How well do first-principles methods describe ErTiGe (P4/nmm)?

Lattice constant c
- calculated, PBEsol: 7.623 Å
- lab: 7.521 Å (powder X-ray diffraction)
- lab: 7.543 Å (diffraction)
- lab: 7.548 Å (polycrystal, 295 K, powder X-ray diffraction)

Lattice constant a
- calculated, PBEsol: 4.004 Å
- lab: 4.011 Å (diffraction)
- lab: 4.001 Å (diffraction)
- lab: 3.997 Å (powder X-ray diffraction)

Volume
- calculated, SevenNet-l3i5 (machine-learned potential): 20.69 Å³/atom
- calculated, PBEsol: 20.37 Å³/atom
- calculated, PBE: 20.65 Å³/atom
- calculated, r2SCAN: 20.49 Å³/atom
- calculated, LDA+U: 20.3 Å³/atom
- calculated, MACE-MPA-0 (machine-learned potential): 20.33 Å³/atom
- calculated, optPBE-vdW: 21.43 Å³/atom
- lab: 20.22 Å³/atom (diffraction)
- lab: 20.07 Å³/atom (diffraction)

Net moment
- calculated, HSE06: 1.157 μB/atom
- calculated, PBEsol: 0.933 μB/atom
- calculated, r2SCAN: 1.159 μB/atom
- calculated, optPBE-vdW: 0.95 μB/atom
- calculated, LDA+U: 0.81 μB/atom
- calculated, HISS: 1.226 μB/atom
- calculated, r2SCAN+SOC: 1.159 μB/atom
- calculated, WC: 0.922 μB/atom
- calculated, v2-sregTM: 1.03 μB/atom
- lab: 2.767 μB (saturation moment per atom, polycrystal, in a saturating field, 2 K, magnetisation isotherm up to 7 T)